Computed values

Cu3AsS4 (space group P-43m), P substituting for Cu (P_Cu), substituted fraction x = 1/12 | HSE06 | average DOS within approximately ±0.4 eV of the Fermi level: 0.218 states/eV per atom
Mg3Si2, film with its surfaces parallel to the (100) planes, about 8 Å thick, with indium in place of the outermost magnesium | HSE06 | average DOS within approximately ±0.2 eV of the Fermi level: 0.211 states/eV per atom
Sc5Ru4Ga (space group P4/mmm) | LDA | average DOS within approximately ±0.2 eV of the Fermi level: 0.703 states/eV per atom
KNaGe2As2 (space group P3m1), (11-20) surface, 7.6 Å film | HSE06 | electron affinity: 2.4 eV
Rb2SiH5F (space group I4mm), neutral H vacancy (V_H) (site 1 of 2), 36 atoms per supercell, pure elements as reference | AM05 (remark: doubtful: it includes the strain energy of another functional's geometry) | E_f: 1.5 eV
Ca2HfPt4Ga3 (space group P-4m2), neutral Pt vacancy (V_Pt) (site 2 of 3), 30-atom supercell | HSE06 | average DOS within approximately ±0.4 eV of the Fermi level: 0.425 states/eV per atom
La5PSe4 (space group I4/mmm), neutral Se self-interstitial (Se_i), 30-atom supercell | LDA | average DOS within approximately ±0.4 eV of the Fermi level: 0.462 states/eV per atom
Ga7Al3 (space group P-1), neutral O interstitial, 30-atom cell | vdW-DF2 (remark: doubtful) | average DOS within approximately ±0.4 eV of the Fermi level: 0.339 states/eV per atom
CuBSe2 (space group C2/m), P substituting for Se (P_Se) (3-fold site), substituted fraction x = 1/16 | PET-OMAD-S (machine-learned potential) | substitutional energy: 0.5 eV
β-WB | HSE06 | computed E_gap: 0.0 eV [lab value: band gap 0 eV (a metal, no gap)]
Li2BaSiSTe3 (space group Cm) | HSE12s | computed E_gap: 1.6 eV
BaTiF5 (space group C2/c), neutral H interstitial (H_i), 42-atom supercell | HSE06 | computed width of the largest electronic gap close to E_F: 2.256 eV | computed occupied-unoccupied gap: 1.349 eV | total spin magnetic moment of the cell: 5 μB | maximum local spin moment: 0.910 μB
YInSe2 (space group R-3m), Hf substituting for Y (Hf_Y), substituted fraction x = 1/7 | r2SCAN (remark: doubtful: the moment doesn't fit the electron count, so bands are partly filled on this k-mesh) | total spin magnetic moment of the cell: 0.850 μB | maximum local spin moment: 0.257 μB
CoNi8 (space group I4/mmm), Pt substituting for Ni (Pt_Ni) (next to 1 Co and 11 Ni), substituted fraction x = 1/24 | r2SCAN | unit-cell parameter a: 7.423 Å | cell parameter along the c axis: 3.516 Å | average bond length at the dopant site (12 nearest neighbors): 2.521 Å | per-atom volume change ΔV/V_0: 2.094 %
Ti5Mo3 (space group P4/mmm), (110) surface, 6.7 Å film | EAM (force field) | E_surf: 1.6 J/m2
Se (space group Cmcm), (100) surface, 12.4 Å film | HSE06 (remark: doubtful) | average DOS within approximately ±0.2 eV of the Fermi level: 0.189 states/eV per atom
ZrP2O6F2 (space group P-3m1) | OFR2 | computed E_gap: 4.3 eV
RbCaCl3 (space group P4/mbm) | r2SCAN | mean atomic volume: 30 Å^3/atom
Mg2Y3Au3Zn (space group Cm) | r2SCAN-L | average DOS within approximately ±0.4 eV of the Fermi level: 0.723 states/eV per atom
MgFeF4 (space group C2/c), (001) surface, 7.1 Å film | PBEsol | E_surf: 0.5 J/m2
Pt6CuSb (space group Fm-3m), Ge substituting for Sb, 1 in 4 | r2SCAN | substitutional energy: -0.3 eV
Ti5Ta3N4 (space group P4mm), Zr substituting for Ti (Zr_Ti) (site 1 of 5), substituted fraction x = 1/20 | PBEsol | average DOS within approximately ±0.4 eV of the Fermi level: 0.741 states/eV per atom
(1 0 0)-oriented Cu5Sn surface (space group Cmmm), t_film = 3.8 Å | HSE03 | electron work function: 4.2 eV
(1 0 0)-oriented PdCu3 surface (space group I4/mmm), t_film = 3.7 Å | r2SCAN | computed E_gap: 0.0 eV [lab value: bulk PdCu3 (Fm-3m): band gap 0 eV (a metal, no gap)]